Volume, by material and method

RbBiCr2O8 (Pnna): calculated: DFT (r2SCAN) 15.64 Å³/atom | lab: 15.76 Å³/atom (293 K, diffraction)
Ag15P4S16Cl3 (I-43d): calculated: DFT (r2SCAN) 21.84 Å³/atom; DFT-PBEsol 20.87 Å³/atom; hybrid DFT (HSE06) 22.28 Å³/atom | lab: 21.49 Å³/atom (diffraction)
RbMn4(PO4)3 (Pnnm): calculated: r2SCAN+U 13.42 Å³/atom | lab: 13.31 Å³/atom (diffraction)
K3Cu8Se6 (C2/m): calculated: DFT (r2SCAN) 20.25 Å³/atom; DFT-PBE 20.94 Å³/atom | lab: 20.60 Å³/atom (293 K, diffraction); 20.26 Å³/atom (150 K, diffraction)
C12H16Cl2CuN4O8 (P-1): calculated: rVV10 9.612 Å³/atom; r2SCAN+rVV10 9.39 Å³/atom; r2SCAN+D3(BJ) 9.481 Å³/atom | lab: 10.03 Å³/atom (296 K, diffraction); 9.97 Å³/atom (293 K, diffraction)
Zr2CuSb3 (P-4m2): calculated: DFT-PBEsol 21.4 Å³/atom; hybrid DFT (HSE06) 21.93 Å³/atom; DFT (r2SCAN) 22.18 Å³/atom | lab: 22.51 Å³/atom (diffraction)
orthorhombic SnCl2 (Pnma): calculated: DFT (r2SCAN) 27.88 Å³/atom; r2SCAN+rVV10 28.85 Å³/atom | lab: 26.49 Å³/atom (diffraction)
Ba2Ir4In13 (Cmc21): calculated: DFT (r2SCAN) 23.84 Å³/atom | lab: 23.47 Å³/atom (293 K, diffraction)
C5H3ClN2O2 (P1): calculated: r2SCAN+D3(BJ) 11.24 Å³/atom; DFT (LDA) 10.2 Å³/atom; vdW-DF3-opt1 10.85 Å³/atom | lab: 11.50 Å³/atom (100 K, diffraction)
K2Mn2(P2O7)F2 (Pbcn): calculated: r2SCAN+U 13.84 Å³/atom | lab: 13.85 Å³/atom (diffraction)
CsBeF3 (Pnma): calculated: hybrid DFT (HSE06) 19.14 Å³/atom; DFT (r2SCAN) 18.26 Å³/atom; DFT-PBE 19.65 Å³/atom | lab: 18.54 Å³/atom (diffraction)
C9H9NO4 (P-1): calculated: r2SCAN+rVV10 8.75 Å³/atom | lab: 9.14 Å³/atom (100 K, diffraction); 9.83 Å³/atom (294 K, diffraction)
BaAu2P4 (Fddd): calculated: DFT-PBEsol 21.9 Å³/atom; DFT-PBE 23.7 Å³/atom; DFT (r2SCAN) 23.31 Å³/atom | lab: 22.54 Å³/atom (293 K, diffraction)
β-MgMoO4 (C2/m): calculated: DFT-PBE 13.9 Å³/atom; DFT (LDA) 12.87 Å³/atom; optB88-vdW 13.59 Å³/atom | lab: 13.23 Å³/atom (293 K, diffraction)
Li2AuGa (F-43m): calculated: DFT (LDA) 14.08 Å³/atom; DFT-PBEsol 14.48 Å³/atom; DFT-PBE 15.16 Å³/atom | lab: 14.81 Å³/atom (diffraction)
GdPdTl (P-62m): calculated: DFT-PBEsol 21.96 Å³/atom; DFT (r2SCAN) 22.62 Å³/atom; CHGNet 0.3.0 (machine-learned potential) 23.29 Å³/atom | lab: 22.09 Å³/atom (diffraction)